WMoS2Se2 [#156], -0.75% biaxial strain in the (0001) plane by optB86b-vdW → orientationally averaged effective hole mass (harmonic average) 0.857 mₑ
BeSnCTe [#24], at 4.5 GPa by GGA-PBEsol → cell volume per atom 18.1 Å³ per atom
MnAuSb [#129] by MACE-MPA-0 (machine-learned potential) (remark: not the ground state; without LO-TO splitting) → maximum zone-center phonon frequency (no LO-TO splitting) 172 cm^-1
MgI2 [R-3m], -2.4% biaxial strain in the (0001) plane, other dimensions held by PBE+D4 (remark: without LO-TO splitting) → maximum zone-center phonon frequency (no LO-TO splitting) 281 cm^-1
NiMoP2 [#194], +2.4% uniaxial strain along [0001] by GGA-PBE → lowest Γ-point phonon frequency excluding acoustic modes (imaginary reported as negative) 113.4 cm^-1
HfCr2N3 [#139] by GGA-PBEsol → enthalpy of formation -0.99 eV/atom
Sr2SeSO2 [R3m] by AM05 → orientationally averaged effective hole mass (harmonic average) 0.927 mₑ
HfTaTi2O8 [#47], -0.5% biaxial strain in the (001) plane by GGA-PBEsol → average DOS within approximately ±0.4 eV of the Fermi level 0.425 states/eV per atom, spin polarisation near the Fermi level 22.54 %, largest single-site spin moment (m_max) 0.314 Bohr magnetons, energy difference ΔE with respect to the unstrained lattice 1.157 meV/atom, average of the two in-plane principal stresses (tension taken as positive) -2.953 GPa
CrSiTe3, sheet by GGA-PBE → electron affinity χ 4.45 eV
YAl2Si2 [#164] by PET-OMat-S (machine-learned potential) → cell volume per atom 20.1 Å³ per atom; vs expt.: volume 20.06 Å³/atom (diffraction)
Al4PAs3 [Amm2], +1.5% biaxial strain in the (001) plane by GGA-PBE → cell volume per atom 23.2 Å³ per atom
Zr2TaCo3 [Cm] by LDA → calculated energy gap 0.00 eV
YHf2Nb [#25] by PET-OMat-S (machine-learned potential) → cell volume per atom 23.1 Å³ per atom
LiCoSc2 [#225], on the lattice of LiRhSc2 by LDA (remark: doubtful: differences from other cells or methods may come from unequal k-meshes, smearings or other settings) → lowest Γ-point phonon frequency excluding acoustic modes (imaginary reported as negative) 131.4 cm^-1
HfZr [#187], +2% biaxial strain in the (0001) plane by revPBE → cell volume per atom 24.0 Å³ per atom
TiTa [Cmmm], -0.8% uniaxial strain along [100] by GGA-PBEsol → total DOS at the Fermi energy 1.708 states/eV per atom, avg. Fermi velocity v_F 3.728 10⁵ m/s, energy difference ΔE with respect to the unstrained lattice 0.228 meV/atom, applied uniaxial stress (σ > 0 for tension) -0.724 GPa
MgAg2SnS4 [I-4] by GGA-PBE → cell volume per atom 24.4 Å³ per atom
PtNi3SiGe3 [Pm] by GGA-PBE → lattice parameter a 5.430 angstrom, lattice constant b 3.516 angstrom, lattice constant c 5.934 angstrom, crystallographic density D_x 9.044 g cm⁻³, average nearest-neighbor distance 2.380 angstrom, conventional-cell β 90.11 °
NbSeI2, sheet, -2.4% biaxial strain in its plane by GGA-PBE → electron affinity χ 4.72 eV
MoSSe [P63mc], -0.8% uniaxial strain along [1-100] by PET-OMat-S+D3(BJ) (machine-learned potential) → lowest Γ-point phonon frequency excluding acoustic modes (imaginary reported as negative) 26.99 cm^-1
W3MoS2Te6 [#6] by PBE+D3(BJ) → smallest first-neighbour distance of sulfur 2.390 angstrom, maximum first-shell bond length around sulfur 2.415 angstrom
ScGe2SbTe5 [#156], +1.6% uniaxial strain along [1-100] by rev-vdW-DF2 → mean lateral strain ε_lat -0.428 %
LaMn4Al8 [#139], -2.25% biaxial strain in the (001) plane by GGA-PBEsol → average DOS within approximately ±0.4 eV of the Fermi level 0.717 states/eV per atom, spin polarisation near the Fermi level -15.32 %, largest single-site spin moment (m_max) 2.045 Bohr magnetons, energy difference ΔE with respect to the unstrained lattice 13.91 meV/atom, average of the two in-plane principal stresses (tension taken as positive) -6.448 GPa
HfZrSiGe [#6] by PET-OMAD-S (machine-learned potential) → θ_D from elastic constants 365.8 K
HfSnSSe3, sheet, +1.5% biaxial strain in its plane by r²SCAN → IP 6.42 eV
zinc-blende GeC [F-43m], -2.25% biaxial strain in the (110) plane by GGA-PBEsol → crystallographic density D_x 6.136 g cm⁻³, average nearest-neighbor distance 1.942 angstrom, smallest first-neighbour distance of germanium 1.942 angstrom, maximum first-shell bond length around germanium 1.963 angstrom, ε_zz (z normal to the (110) plane) 0.884 %
ZrSnO4, sheet by AM05 → enthalpy of formation -2.23 eV/atom
KYVO4 [Pbcm] by r²SCAN → net spin moment 0.00 Bohr magnetons per atom
GaNbC2 [#186] by r²SCAN → m_e* 0.33 mₑ
GeBiGa3Te7 [#156] by LDA (remark: doubtful: it includes the strain energy of another functional's geometry) → enthalpy of formation -0.15 eV/atom
hexagonal diamond Si [#194], +2.4% biaxial strain in the (0001) plane by GGA-PBEsol → ε_zz (z normal to the (0001) plane) -0.787 %
MgZn2-type TiZn2 by optB86b-vdW → calculated energy gap 0.00 eV